Calculated properties

1. AlGaAg$_2$O$_4$ in No. 164: LDA calculated minimum vertical band gap 2.160 eV
2. PtS$_2$ in No. 166: HSE06+D3(BJ) calculated minimum vertical band gap 1.681 eV
3. BeZn3Te4 in P3m1: HSE06 calculated minimum vertical band gap 2.525 eV
4. HfSi$_5$C$_6$ in No. 146, -3% biaxial strain parallel to (0001): DSH calculated minimum vertical band gap 3.188 eV
5. GeO in No. 44, under 1 GPa: rVV10 calculated minimum vertical band gap 2.222 eV
6. MgLi$_2$C$_2$O$_6$ in No. 166: evGW0@PBEsol calculated minimum vertical band gap 7.152 eV
7. Bi$_2$CaSrLi$_2$ in No. 164, same cell size and shape as Li$_2$SrCaSb$_2$: r2SCAN calculated minimum vertical band gap 1.192 eV
8. BaLa2SnO6 in R3, -1.5% uniaxial strain along [0001]: RS-DDH calculated minimum vertical band gap 5.804 eV
9. B2PSb in R3m: HLE17 calculated minimum vertical band gap 1.618 eV
10. Sr$_2$P$_2$O$_2$S$_3$ in No. 12: HSE06 calculated minimum vertical band gap 1.848 eV
11. In$_2$Cu$_2$S$_3$Te in No. 5, shear strain of +3.6% between the [100] and [010] directions: M05-2X calculated minimum vertical band gap 3.562 eV
12. AlB4P3As2 in R3m, at 6 GPa: revPBE0 calculated minimum vertical band gap 3.064 eV
13. CdBeZn2S4 in R3m: HSE06 calculated minimum vertical band gap 2.918 eV, orientationally averaged effective hole mass (harmonic average) 0.572 m_e
14. ScI3 in R-3: r²SCAN+D3(BJ) calculated minimum vertical band gap 2.571 eV
15. ordered In0.5Ga0.25Al0.25N in Pm, no. 6: GW (G₀W₀@HSE06) calculated minimum vertical band gap 1.953 eV
16. stishovite (SiO$_2$) in No. 136, -2% [100] uniaxial strain: SCAN calculated minimum vertical band gap 6.613 eV; vs experiment: unstrained SiO2 (P42/mnm): optical gap = 8.75 eV (single crystal, 290 K, optical absorption threshold)